Computed values

Q: What does r²SCAN give for spinel V2MgO4 (remark: not the ground state)?
A: The density of electronic states g(E) within roughly 0.4 eV on either side of the Fermi level is 0.512 states/eV per atom, the spin polarization around the Fermi energy is 99.58 % and the maximum spin magnetic moment on a single atom is 1.850 μB.
Experimentally, it has an ordered moment of 0.47 μB (for V, the component along c, at a low temperature, by neutron diffraction, on a single crystal).